Calculated properties

We ran HSE06 hybrid DFT on Ta4N3 (I4/mmm) (+1.6% uniaxial strain along [001]) and found that its computed band gap is 0.00 eV. We ran DFT (PBEsol) on Sr4MgAsP7 (Cm) and found that its computed band gap is 0.83 eV. We ran QSGW on boron arsenide (R-3m) and found that its computed band gap is 1.13 eV. Experiment gives BAs (zincblende, F-43m) a band gap of 1.83 eV (single crystal, UV-Vis transmission). When RhCu intermetallic (Pm-3m) is calculated with HSE12, the computed band gap is 0.00 eV. We ran DD-r²SCANH on NaYS2 (R-3m) and found that its computed band gap is 3.87 eV. In experiments on NaYS2 (R-3m), the band gap is 4.01 eV (doped, band edge in photoluminescence excitation). When Hf4ZnO2S (P-6m2) is calculated with DFT-LDA, the computed band gap is 0.00 eV. When ordered Ga0.5Al0.5N (R-3m) (P = 3 GPa) is calculated with HSE06 hybrid DFT, the computed band gap is 3.85 eV. When AsVO4 (I4_1/amd) is calculated with DFT (PBEsol), the computed band gap is 1.50 eV. When CaPt2SiGe (I4mm) is calculated with HSE06 hybrid DFT, the computed band gap is 0.00 eV. When YHTeSe (Pm) is calculated with M08-SO, the computed band gap is 3.71 eV. We ran N12-SX on IrCd2 intermetallic (Fm-3m) and found that its computed band gap is 0.00 eV. We ran HSE06 hybrid DFT on BaCaGa4O8 (barium calcium gallium oxide) (Imm2) (P = 5 GPa) and found that its computed band gap is 5.06 eV. We ran HSE06 hybrid DFT on WNbSi (Pmmn) and found that its computed band gap is 0.00 eV. When ordered Zn0.5Cd0.5I2 (P222_1) is calculated with r2SCAN meta-GGA, the computed band gap is 3.14 eV. We ran r²SCAN0 on B2AsP (P-4m2) and found that its computed band gap is 2.57 eV. We ran HSE06 hybrid DFT on L21 TiCu2Al (under biaxial strain of -1% in the (110) plane) and found that its computed band gap is 0.00 eV. We ran DFT (PBEsol) on MnHfBr6 (manganese hafnium bromide) (R-3) and found that its computed band gap is 1.91 eV. We ran EV93 on ScAuGe (scandium gold germanide) (F-43m) (+1.6% strain along the [111] axis, no transverse cell relaxation) and found that its computed band gap is 0.31 eV. We ran HSE06 hybrid DFT on CaCd2ZnTe4 (calcium cadmium zinc telluride) (R3m) and found that its computed band gap is 1.69 eV. We ran HSE06 hybrid DFT on RbNaMg2P2 (P4mm) and found that its computed band gap is 1.91 eV. When Ti5Cd intermetallic (P2/m) is calculated with DFT (PBEsol), the computed band gap is 0.00 eV. We ran HSE06 hybrid DFT on HgZn3SeTe3 (Amm2) and found that its computed band gap is 0.90 eV. We ran HSE06+D3(BJ) on hafnium trisulfide (P2_1/m) (uniaxially strained by -1.5% along [010]) and found that its computed band gap is 1.79 eV. Measurements on unstrained HfS3 (ZrSe3 type, P21/m) find an optical gap of 2.8 eV (optical absorption). We ran HSE06 hybrid DFT on GaBP2 (P-4m2) (uniaxially strained by +1% along [001]) and found that its computed band gap is 1.13 eV.